DFT results

We ran GFN1-xTB (tight binding) on ordered Ge0.125Si0.875 (R3m) (+3% [0001] uniaxial strain) (remark: doubtful: the gap is so narrow that the bands may be inverted) and found that its mean electron effective mass is 0.31 m_e.
We ran DFT (PBEsol) on ordered Sn0.25Ge0.75 (P-4m2) and found that its elastic Debye temperature is 288.0 K.
We ran PET-OMat-S (machine-learned potential) on MnVO3 (R-3) and found that its volume is 11.1 Å³/atom.
When ordered Sn0.3Ge0.6Si0.1 (R3m) ((0001) in-plane biaxial strain of -1%) is calculated with GFN1-xTB (tight binding), the energy relative to the unstrained cell is 1.943 meV/atom and the mean in-plane stress, positive in tension is -1.150 GPa.
When IrRu2Ni (P-6m2) is calculated with DFT (PBE), the density of states within about 0.2 eV of the Fermi level is 1.123 states/eV per atom, the mean Fermi velocity is 3.698 10⁵ m/s, the Drude plasma energy (mean over directions) is 6.241 eV, the Drude plasma energy (in the basal plane) is 6.378 eV, the Drude plasma energy (along c) is 5.955 eV and the resistivity times mean free path, ρλ (mean over directions) is 5.843 10⁻¹⁶ Ω m².
We ran DFT (PBE) on rock-salt LiCl (Fm-3m) and found that its volume is 17.0 Å³/atom. Experiment gives it a volume of 17.00 Å³/atom (diffraction).
When Ti2Ag (I4/mmm) is calculated with r2SCAN meta-GGA, the lowest optical phonon at the zone centre (negative if imaginary) is 128.0 cm⁻¹.
When LiLu4InS8 (F-43m) is calculated with PET-OMat-S (machine-learned potential), the lowest optical phonon at the zone centre (negative if imaginary) is 47.95 cm⁻¹.
We ran DFT (PBEsol) on SnCd3Se2Te2 (C2/m) ((001) plane strained biaxially by +2%, remaining dimensions unchanged) and found that its mean distance to the nearest neighbour is 2.867 Å, its shortest distance from Sn to its first shell of neighbours is 2.960 Å and its longest distance from Sn to its first shell of neighbours is 3.113 Å.
We ran DFT (PBE) on Ga2AlPAs2 (Cm) ((001) in-plane biaxial strain of +1%) and found that its mean electron effective mass is 0.09 m_e.
We ran EAM (force field) on PtCu2Al (R-3m) and found that its lowest optical phonon at the zone centre (negative if imaginary) is 67.00 cm⁻¹.
When Mn2CoAgSb2 (R3m) (-1% [11-20] uniaxial strain) is calculated with DFT (PBE), the density of states within about 0.2 eV of the Fermi level is 0.339 states/eV per atom, the spin polarisation near the Fermi level is 70.22 %, the largest spin moment on one atom is 3.840 μB, the energy relative to the unstrained cell is 0.417 meV/atom and the uniaxial stress, positive in tension is -0.706 GPa.